- FeB-type hafnium monosilicide, (100) face, 3.4 Å film: DFT-PBE WF 3.18 eV
- ordered Cs6OBr2.5Cl1.5 in R32, No. 155: DFT-PBEsol mass density 4.032 g/cc, mean NN distance 3.088 Å, lattice constant a 13.33 Å, lattice parameter c 17.14 Å, average distance d_avg from Cl to the 6 nearest atoms 3.567 Å, average distance d_avg from Br to the 6 nearest atoms 3.579 Å
- CoCuTe4 in P21/c, No. 14, (001) face, 9.5 Å film: vdW-DF (remark: doubtful: it includes the strain energy of another functional's geometry) specific surface energy 0.24 J m⁻²
- La2TaNbO8 in P2, neutral La vacancy (site 2 of 2), 24-atom cell: DFT (r2SCAN) total magnetization of the cell 3 Bohr magnetons, maximum site-projected spin moment 0.526 Bohr magnetons
- SrHfTaNbO8 in Cm, No. 8: SevenNet-0+D3(BJ) (machine-learned potential) bulk modulus B0 72 GPa
- In4Ga2AsP2Sb3 in P1: PET-MAD-S 1.6 (machine-learned potential) mean atomic volume 28.4 Å³/atom
- Ge3Si5C5Sn3 in Pm, No. 6: LAK density of states N(E) averaged over approximately EF ± 0.4 eV 0.098 states/eV per atom
- RuCuAl4 in R-3m, No. 166, neutral ruthenium vacancy, 24-atom cell, from the pure elements: rVV10 (remark: doubtful: it includes the strain energy of another functional's geometry) E_f 1.54 eV
- α-bismuth niobate, substitutional nitrogen impurity at the oxygen site (2-fold site), 1 in 32: r2SCAN+D3(BJ) total magnetization of the cell 1 Bohr magnetons, maximum site-projected spin moment 0.646 Bohr magnetons
- SnSi2Ge3 in Pmn21, No. 31, (100) face, 6.1 Å film, hydrogen-capped: DFT-PBEsol electron affinity (EA) 3.34 eV
- SnGeSi2O8 in P1: DFT-PBE mixing energy relative to GeSiO4 and SnSiO4 in the P21 structure -0.692 meV per atom
- rock-salt hafnium monocarbide in Fm-3m, No. 225: DFT-PBEsol (remark: doubtful) mean atomic volume 12.2 Å³/atom
- TaSnS4 in P2/m, No. 10, nanosheet, 1 layer: rev-vdW-DF2 density of states N(E) averaged over approximately EF ± 0.2 eV 0.418 states/eV per atom
- NaGaSe2 in I4/mcm, (101) surface, 4.9 Å film: DFT-PBE mean NN distance 2.593 Å, slab thickness d between the centres of the outermost atoms 3.790 Å, min. internuclear distance 2.423 Å
- CaMgHf2P4 in P4/mmm, No. 123, neutral calcium on the magnesium site, 64-atom cell, from the pure elements: r2SCAN+D3(BJ) E_f -1.23 eV
- CuInSeS in Cc, No. 9, (010) face, 8.0 Å film: DFT-PBE electron affinity (EA) 4.08 eV
- rock-salt rubidium chloride in Fm-3m, No. 225, (001) face, 9.8 Å film: DFT (LDA) (remark: doubtful: it includes the strain energy of another functional's geometry) specific surface energy 0.17 J m⁻²
- LaB2C2 in P4/mbm, No. 127: DFT-PBEsol density of states N(E) averaged over approximately EF ± 0.4 eV 0.195 states/eV per atom, isotropic shear modulus μ (Hill approximation) 121.7 GPa, polycrystalline Young's modulus (Hill) 295.8 GPa, c11 438.1 GPa, c12 179.1 GPa, c13 57.99 GPa
- tungstenite (tungsten disulphide) in P63/mmc, No. 194, nanosheet, 1 layer: HSE06@PBE ionization energy 5.88 eV; vs experiment: WS2 (R3m): ionisation energy = 5.74 eV (film, 1 layer)
- NbCoPb in F-43m, No. 216, (110) face, 6.3 Å film: DFT-PBE calculated band gap Eg 0.00 eV
- Ba2TiSnO6 in Fm-3m, neutral Ba vacancy, 30-atom cell: DFT (LDA) average outward displacement of the defect's nearest neighbors 0.049 Å, largest host-atom relaxation distance 0.080 Å
- Mg3SSe2 in P-3m1, No. 164, (10-10) face, 13.1 Å film: DFT-PBEsol electron affinity (EA) 3.67 eV
- cadmium dolomite (Mg0.5Cd0.5CO3), substitutional calcium impurity at the magnesium site, 1 in 4: PBE0@PBE calculated maximum bandgap in the neighbourhood of the Fermi energy 6.273 eV, calculated energy separation between the highest filled and lowest empty states 6.273 eV
- CoPdNi2 in C2/m, No. 12, (010) face, 3.9 Å film: DFT-PBE density of states N(E) averaged over approximately EF ± 0.2 eV 1.517 states/eV per atom, spin polarisation of the electronic states near the Fermi level -76.40 %, maximum site-projected spin moment 2.017 Bohr magnetons